{"formula": "KBa2CrMo2O9", "sg": "P-3m1", "xc": "r²SCAN", "formation energy [eV/atom]": -2.56}
{"formula": "InWN2", "sg": "P-6m2", "xc": "r²SCAN", "formation energy [eV/atom]": -0.31}
{"formula": "dipotassium hexafluoronickelate", "sg": "Fm3̄m", "xc": "r²SCAN", "formation energy [eV/atom]": -2.50, "lab value": "formation enthalpy -1963 kJ/mol (at 298 K, by solution calorimetry)"}
{"formula": "indium monobismuthide", "sg": "P6̄m2", "xc": "r²SCAN+rVV10", "formation energy [eV/atom]": 0.05}